First-principles data

When LiPd2Ge (Fm-3m) is measured, the Debye temperature is 244 K (from the heat capacity's T³ term, on a polycrystal). r2SCAN predicts that Heusler LiPd2Ge (Fm-3m) has a Θ_D of 259 K.
Experiment gives Hf (P63/mmc) a longitudinal speed of sound of 3671 m/s, a transverse speed of sound of 2000 m/s (hcp) and a Debye temperature of 252 K (hex). vdW-DF3-opt2 gives hcp Hf (P63/mmc) a v_L of 3.71 km/s, a v_T of 2.01 km/s and a Θ_D of 239 K.
r²SCANh, Reuss's bound, as under hydrostatic pressure gives beta-K2SO4-type Tl2SeO4 an incompressibility of 22 GPa.
revTPSS gives BaTiSi3O9 (P-6c2) a calculated electronic band gap of 3.40 eV.